Calculations on the Cd₃Mg₂S₃Se₂ (100) surface (space group Imm2, #44) (slab thickness = 8.3 Å) with AM05 yield an IP of 5.84 eV.

Calculations on Pd replacing Au (Pd_Au) in Al₂AuZr₂ (space group C2/m, #12) (25% Pd doping) with r²SCAN yield a lattice constant a of 10.28 Å, a b-axis lattice constant of 4.211 Å, a unit-cell parameter c of 9.867 Å, a mean dopant-site bond length (CN = 4) of 2.494 Å and a lattice volume change on a per-atom basis of -0.549 %.

With r²SCAN, we obtain for the orthorhombic NiMnGe (010) surface (space group Pnma, #62) (slab thickness = 7.3 Å) a degree of spin polarisation around EF of 0.93 % and a largest on-site spin moment of 4.138 Bohr magnetons.

Calculations on BiIn₂Au₂ (space group Cmc2₁, #36) with N12 yield a density of electronic states g(E) within roughly 0.2 eV on either side of the Fermi level of 0.321 states/eV per atom.

Calculations on MoTe2 (space group P-6m2) with HSE06 yield a calculated Eg^dir of 1.476 eV and a hole effective mass (harmonic mean over directions) of 0.762 m_0. Experimentally, MoTe2 (P63/mmc) has a smallest direct gap of 1.03 eV (room-temperature photoluminescence).

Calculations on the Al₂AgSrSi (010) surface (space group Imm2, #44) (slab thickness = 10.9 Å) with r²SCAN yield a vacuum work function of 3.63 eV.

Calculations on Al₄Pt₇Ni (space group Pm, #6) with r²SCAN yield a density of electronic states g(E) within roughly 0.4 eV on either side of the Fermi level of 0.408 states/eV per atom, an isotropic shear modulus μ (Hill approximation) of 64.72 GPa, a modulus of elasticity (Hill average) of 176.8 GPa, a Pt₂Al–Ni₂Al mixing energy (Pnma endmembers as reference) of -11.72 meV/atom, a polycrystalline Poisson's ratio ν (Hill average) of 0.366 and a longitudinal wave velocity of the polycrystalline aggregate of 4.527 km s⁻¹.

With sX-LDA, we obtain for the OsRb₂O₄ (101) surface (space group I-42m, #121) (slab thickness = 5.1 Å) an electron affinity χ of 2.55 eV.

With PBEsol, we obtain for willemite-type Zn₂GeO₄ a static k value of 8.6. In the lab, it shows a static permittivity of 7.02 (polycrystal, infrared dispersion analysis).

With r²SCAN, we obtain for BaAlGaO4 (space group P63) (remark: doubtful: the cell and its end members may not have kept one structure) a BaAl₂O₄–BaGa₂O₄ mixing energy (P6322 endmembers as reference) of 2.223 meV/atom.

With r²SCAN, we obtain for TaW2Mo4 (space group Cm) a lattice constant a of 10.05 Å, a b-axis lattice constant of 3.173 Å, a unit-cell parameter c of 7.089 Å, a calculated density of 13.83 g/cm³, an average nearest-neighbor distance of 2.727 Å and a β (conventional cell) of 98.08 deg.

Calculations on Zn₂Pd₆B (space group Fm-3m, #225) with r²SCAN yield an atomic volume of 14.0 Å³ per atom.

With r²SCAN, we obtain for the AuBa₂O₂Br (11-20) surface (space group R-3m, #166) (slab thickness = 4.3 Å) a surface energy per unit area of 0.47 J/m².

With r²SCAN+rVV10, we obtain for the CrV₄ (10-11) surface (space group R-3m, #166) (slab thickness = 13.8 Å) a vacuum work function of 3.83 eV.

With MS1, we obtain for a 2D slab of ScSbSeTe₂ (space group C2/m, #12) (1L) (remark: doubtful: it includes the strain energy of another functional's geometry) a heat of formation of -0.84 eV/atom.

With r²SCAN+D3(BJ), we obtain for SnAg₂STe₂ (space group Cmc2₁, #36) (remark: doubtful: it includes the strain energy of another functional's geometry) a heat of formation of -0.18 eV/atom.

With MEAM (force field), we obtain for MoPt8 (space group I4/mmm) a C44 of 84.10 GPa, a polycrystalline Poisson's ratio ν (Hill average) of 0.390, a longitudinal wave velocity of the polycrystalline aggregate of 4.295 km s⁻¹, a vt (polycrystal) of 1.821 km s⁻¹ and an elastic Debye temperature θD of 248.9 K.

Calculations on the Cu₃NiPt₂ (100) surface (space group C2/m, #12) (slab thickness = 7.8 Å) with HSE06 yield a vacuum work function of 4.74 eV.

With PET-OMat-S (machine-learned potential), we obtain for Fe₄MoHf₅ (space group P4/mmm, #123) a bulk modulus B of 167 GPa.

With PBEsol, we obtain for Au replacing Pd (Au_Pd) (next to 1 In, 6 Pd and 7 Ti) in InPd₃Ti₂ (space group P-3m1, #164) (site fraction 1/18) a density of electronic states g(E) within roughly 0.4 eV on either side of the Fermi level of 0.934 states/eV per atom.

Calculations on the PtLa (110) surface (space group Fm-3m, #225) (slab thickness = 8.4 Å) with CHGNet 0.3.0 (machine-learned potential) yield a surface energy per unit area of 0.69 J/m².

Calculations on a neutral Sc-site vacancy (V_Sc) in C15 Ir₂Sc (space group Fd-3m, #227) (supercell size: 24 atoms) with r²SCAN yield a mean outward relaxation of the nearest neighbours around the defect of -0.047 Å and a largest displacement of a host atom of 0.327 Å.

Calculations on the CdSbO₂Cl (010) surface (space group P2₁/m, #11) (slab thickness = 10.0 Å) with HISS+SOC yield a calculated Eg^dir of 4.133 eV.

With HISS+SOC, we obtain for the Ac₂CsF₇ (100) surface (space group Cmmm, #65) (slab thickness = 3.9 Å) an electron affinity χ of 1.95 eV.